Computed values

Cs3Au2I in P4/mmm, #123 by vdW-DF2 -> ΔE_f -1.13 eV per atom
Pt7Ge3Si in P-6m2, #187 by DFT (PBEsol) (remark: doubtful: it relaxed to a cell whose proportions differ from the given one's by over 8%) -> ΔE_f -0.33 eV per atom
TaWMo2Co12 in P-6m2 by DFT (PBEsol) -> ΔE_f -0.16 eV per atom
Cu3AsSe4 in P-43m by HSE06 hybrid DFT -> ΔE_f -0.22 eV per atom; vs experiment: Cu3AsSe4 (I-42m): formation enthalpy -150 kJ/mol (at 298 K, by electromotive force measurements)
CoPt3 in I4/mmm, #139 by r2SCAN meta-GGA -> ΔE_f -0.10 eV per atom
Cd3Hg2SSe4 in R3m by DFT (PBEsol) -> ΔE_f -0.42 eV per atom
EuNi4Sb2 in R-3m, #166 by HSE06 hybrid DFT (remark: doubtful) -> ΔE_f -0.43 eV per atom
PtNi5Si6 in Pmm2 by HSE06 hybrid DFT -> ΔE_f -0.50 eV per atom